{"formula": "NaLiNb₂O₆", "sg": "No. 146", "xc": "AM05", "computed widest gap near the Fermi level [eV]": 3.205, "computed gap between filled and empty levels [eV]": 3.205}
{"formula": "CdZnCl₄", "sg": "No. 12", "case": "2D slab, 2 layers", "xc": "HSE06@PBE", "computed smallest direct gap [eV]": 5.319}
{"formula": "Ti₃CrFe₄S₈", "sg": "No. 164", "xc": "SevenNet-l3i5 (machine-learned potential)", "remark": "doubtful: it relaxed to a cell whose proportions differ from the given one's by over 8%", "bulk modulus [GPa]": 135}
{"formula": "NaHg2", "sg": "P6/mmm", "case": "(10-10) surface, 13.5 Å film", "xc": "PW91", "density of states within about 0.2 eV of the Fermi level [states/eV per atom]": 0.378}
{"formula": "SnGeSb2Te5", "sg": "Cm", "case": "(010) surface, 9.3 Å film", "xc": "PBE", "mean distance to the nearest neighbour [Å]": 2.887, "distance between the film's outermost nuclei [Å]": 6.972, "shortest distance between two atoms [Å]": 2.713}
{"formula": "Ru5CuAl6", "sg": "Cmmm", "case": "neutral Al vacancy (next to 6 Al and 8 Ru), 24-atom cell", "xc": "PBEsol", "density of states within about 0.4 eV of the Fermi level [states/eV per atom]": 0.667}
{"formula": "Ti7CN6", "sg": "R-3m", "case": "Zr substituting for Ti (site 2 of 4), 14.3% Zr", "xc": "r2SCAN", "density of states within about 0.4 eV of the Fermi level [states/eV per atom]": 0.380}
{"formula": "lutetium niobate (LuNbO₄)", "sg": "No. 13", "case": "(001) face, 5.2 Å film", "xc": "SevenNet-l3i5 (machine-learned potential)", "surface energy [J/m2]": 0.74}
{"formula": "MgCdGe₂As₄", "sg": "No. 82", "xc": "PET-OMat-S (machine-learned potential)", "volume [Å³/atom]": 25.9}
{"formula": "FePtSi₂(001) surface", "sg": "No. 4", "case": "9.4 Å film", "xc": "SCAN", "remark": "doubtful: it includes the strain energy of another functional's geometry", "surface energy [J/m2]": 1.73}
{"formula": "rutile HfO2", "sg": "P42/mnm", "case": "N substituting for O, 25% N", "xc": "PBEsol", "net spin moment of the cell [μB]": 1}
{"formula": "Co₃NiSi₈", "sg": "No. 221", "xc": "PBE", "volume [Å³/atom]": 12.9}
{"formula": "chalcopyrite copper gallium disulfide", "case": "point defect Cuᵢ×, 32-atom cell, from the pure elements", "xc": "vdW-DF-C09", "remark": "doubtful: it includes the strain energy of another functional's geometry", "defect formation energy [eV]": 2.77}
{"formula": "Fe₂CoNi", "sg": "No. 8", "xc": "EAM (force field)", "shear modulus (Hill average) [GPa]": 45.96, "Young's modulus (Hill average) [GPa]": 124.6, "Poisson's ratio (Hill average)": 0.355, "longitudinal speed of sound in a polycrystal [km/s]": 4.938, "transverse speed of sound in a polycrystal [km/s]": 2.338, "elastic Debye temperature [K]": 348.8}
{"formula": "SiC", "sg": "P63/mmc", "xc": "PBEsol", "volume [Å³/atom]": 8.3, "measured": "SiC (R3m): volume = 10.33 Å³/atom (diffraction)"}
{"formula": "Ta₂AsP", "sg": "No. 44", "xc": "PET-OMAD-S (machine-learned potential)", "remark": "without LO-TO splitting", "top optical phonon [cm-1]": 382}
{"formula": "Nb₃MoCN₂", "sg": "No. 107", "case": "point defect N_C×, 35-atom cell, from the pure elements", "xc": "LAK", "remark": "doubtful: it includes the strain energy of another functional's geometry", "defect formation energy [eV]": -1.35}
{"formula": "InGaO₃", "sg": "No. 146", "xc": "PBEsol", "density [g/cm³]": 6.657, "mean distance to the nearest neighbour [Å]": 2.003, "lattice constant a [Å]": 5.352, "lattice constant c [Å]": 14.03, "mean distance from Ga to its 6 nearest neighbours [Å]": 2.025}
{"formula": "SnSi₂(11-20) surface", "sg": "No. 164", "case": "8.3 Å film, hydrogen-capped", "xc": "HSE06", "ionization energy [eV]": 5.13}
{"formula": "molybdenum phosphide (MoP)", "sg": "No. 187", "case": "(11-20) face, 8.1 Å film", "xc": "PBE", "density of states within about 0.2 eV of the Fermi level [states/eV per atom]": 0.911}
{"formula": "Zn₃Si₂GeCl₁₈", "case": "2D slab", "xc": "PBE", "electron affinity [eV]": 5.18}
{"formula": "HfTa₂ZrNbC₅", "sg": "No. 44", "xc": "r2SCAN", "density of states within about 0.2 eV of the Fermi level [states/eV per atom]": 0.296}
{"formula": "ScAlN2", "sg": "P4/mmm", "case": "(110) surface, 8.6 Å film", "xc": "PBE", "remark": "doubtful: it includes the strain energy of another functional's geometry", "surface energy [J/m2]": 0.91}
{"formula": "inverse spinel magnesium orthostannate", "sg": "No. 74", "case": "point defect Ga_Sn, 1 in 4", "xc": "LDA", "remark": "doubtful", "net spin moment of the cell [μB]": 0.001, "largest spin moment on one atom [μB]": 0.000}
{"formula": "w-BN", "sg": "P63mc", "case": "(11-20) surface, 8.9 Å film", "xc": "PBE", "remark": "doubtful: it includes the strain energy of another functional's geometry", "surface energy [J/m2]": 2.22}
{"formula": "HfZr₅N₆", "sg": "No. 187", "xc": "r2SCAN", "energy of formation [eV/atom]": -1.95}
{"formula": "Ge₃Sn₃Si₂", "sg": "No. 8", "xc": "PBE", "volume [Å³/atom]": 27.7}
{"formula": "PbBr2", "sg": "P63mc", "case": "sheet, 2 layers", "xc": "r2SCAN+rVV10", "remark": "doubtful", "hole mass (harmonic mean over directions) [m_e]": 2.732}
{"formula": "GeSi₂C₂Sn(010) surface", "sg": "No. 8", "case": "6.9 Å film", "xc": "PBEsol", "electron affinity [eV]": 4.58}
{"formula": "InGaSe₂", "sg": "No. 187", "case": "point defect Si_Ga, 1 in 8", "xc": "PBE+D3(BJ)", "remark": "doubtful", "net spin moment of the cell [μB]": 0.104, "largest spin moment on one atom [μB]": 0.009}
{"formula": "SnGeSSe", "sg": "Pmc21", "xc": "PBE", "computed band gap [eV]": 0.66}
{"formula": "manganese phosphide (MnP)", "sg": "No. 62", "case": "(001) face, 11.6 Å film", "xc": "PBEsol", "remark": "doubtful", "work function [eV]": 5.06}